We ran PBEsol on InZnBa (C2/m) and found that its resistivity at 300 K is 89 μΩ cm. We ran r2SCAN on ordered Ga0.5Al0.5P0.5As0.5 (R3m) (-3% axial strain in the [0001] direction) and found that its volume is 21 Å³ per atom. We ran GW (G0W0@r²SCAN) on PtBa2Se (R-3m) and found that its calculated smallest direct gap is 2.472 eV. We ran LDA on ordered In0.2Ga0.8P0.6Sb0.4 (R3m) (remark: doubtful: it includes the strain energy of another functional's geometry) and found that its formation energy is -0.2 eV per atom. We ran HSE03 on SrPd2Si2 (I4/mmm) and found that its density of states within about 0.2 eV of the Fermi level is 0.478 states/eV per atom. When Ga2CuAsSe2 (I-4m2) is calculated with WC, the calculated band gap is 0.0 eV. We ran PET-OMat-S (machine-learned potential) on Li2KAsBr6 (R-3) and found that its lowest optical phonon at the zone centre (negative if imaginary) is 51.25 cm⁻¹. We ran HISS on LiSrCuCl3F3 (P1) (remark: not the ground state; doubtful: this method may have relaxed the cell to another structure than the given one) and found that its calculated band gap is 1.9 eV. We ran r²SCAN+SOC on ordered Mg0.25Zn0.5Cd0.25Te (Pm) and found that its hole mass (harmonic mean over directions) is 0.242 m_e and its energy of mixing from MgZn3Te4 and MgCd3Te4 in the Amm2 structure is 10.14 meV/atom. When calcium metaniobate (C2/m) (-0.5% equibiaxial strain in (001)) is calculated with r2SCAN, the lattice constant a is 9.940 Å, the lattice constant b is 3.797 Å, the lattice constant c is 7.244 Å, the density is 4.332 g/cm³, the mean distance to the nearest neighbour is 1.912 Å and the shortest distance from O to its first shell of neighbours is 1.808 Å. Measurements on unstrained CaNb2O6 (Pbcn) find a density of 4.72 g/cm³. We ran PBEsol on Ag2BeSiS4 (I-4) (remark: without LO-TO splitting) and found that its highest zone-center phonon frequency is 527 cm⁻¹. When cubic zirconium nitride is calculated with r2SCAN, the density of states within about 0.2 eV of the Fermi level is 0.323 states/eV per atom, the mean Fermi velocity is 10.47 10⁵ m/s, the Drude plasma energy (mean over directions) is 8.874 eV and the resistivity times mean free path, ρλ (mean over directions) is 6.745 10⁻¹⁶ Ω m². When ZrN (Fm-3m) is measured, the plasma energy is 7.35 eV (film, 295 K, Drude-Lorentz fit to published optical spectra). When Al3GaBP5 (R3m) (+2% equibiaxial strain in (0001)) is calculated with DD-PBE0, the calculated smallest direct gap is 1.436 eV. When HfSc2S4 (Cmmm) is calculated with WC, the density of states within about 0.2 eV of the Fermi level is 0.403 states/eV per atom. When Ga3RhBa (I4mm) is calculated with HSE06 (remark: doubtful: it includes the strain energy of another functional's geometry), the formation energy is -0.6 eV per atom. We ran PET-OMat-S (machine-learned potential) on 3R-copper aluminum oxide (+1.5% equibiaxial strain in (10-10)) (remark: without LO-TO splitting) and found that its highest zone-center phonon frequency is 697 cm⁻¹. In the lab, unstrained CuAlO2 (delafossite 3R, R-3m) shows a highest zone-centre phonon of 773 cm⁻¹ (powder, 300 K, Raman spectroscopy). When MoNbCN (R3m) (P = 10 GPa) is calculated with PET-OMAD-S (machine-learned potential), the volume is 10 Å³ per atom. When Ga3Al2N5 (I-4m2) (at 4 GPa) is calculated with mBEEF, the volume is 11 Å³ per atom. We ran CAM-B3LYP+SOC on TiGeN2O (Cc) and found that its volume is 15 Å³ per atom. We ran r2SCAN on ZnNi2Sc3 (P4/mmm) and found that its formation energy is -0.5 eV per atom. We ran HSE06 on InY2S (R-3m) and found that its calculated band gap is 0.0 eV. When Ra2SO (Imm2) is calculated with PBEsol, the mean electronic relative permittivity is 4.963 and the long-wavelength refractive index (mean over directions) is 2.228. We ran PET-OMat-S (machine-learned potential) on In2S2Te (Cc) and found that its volume is 32 Å³ per atom. When Tl3Ca3SeS2Cl3 (Cm) (+2% axial strain in the [100] direction) is calculated with r²SCAN+rVV10, the energy relative to the unstrained cell is 1.497 meV/atom and the uniaxial stress, positive in tension is 0.860 GPa. We ran TASK on Cu2AgSbTe4 (I-42m) (P = 4 GPa) and found that its density of states within about 0.2 eV of the Fermi level is 0.091 states/eV per atom. We ran r2SCAN on AlPb2Ir3 (P4/mmm) and found that its calculated band gap is 0.0 eV. We ran r2SCAN on CoCs2Cl6 (Fm-3m) and found that its density is 3.357 g/cm³, its mean distance to the nearest neighbour is 2.550 Å, its lattice constant a is 10.21 Å and its mean distance from Cl to its nearest neighbour is 2.243 Å. We ran HISS+SOC on LiLuPtSn (F-43m) and found that its calculated band gap is 1.1 eV. We ran PBEsol on V3C (Cmcm) and found that its formation energy is -0.4 eV per atom. We ran PBEsol on SnIn2ZnAs4 (I-42m) and found that its formation energy is -0.2 eV per atom. When Ga2In5P5As2 (R3m) is calculated with PET-MAD-S 1.6 (machine-learned potential), the shear modulus (Hill average) is 32.42 GPa, the Young's modulus (Hill average) is 83.27 GPa, the elastic constant C11 is 112.2 GPa, the elastic constant C12 is 42.82 GPa, the elastic constant C13 is 34.92 GPa and the elastic constant C33 is 129.1 GPa. When Ni5V (F-43m) is calculated with RPA@PBEsol (remark: doubtful: it includes the strain energy of another functional's geometry), the formation energy is 0.0 eV per atom.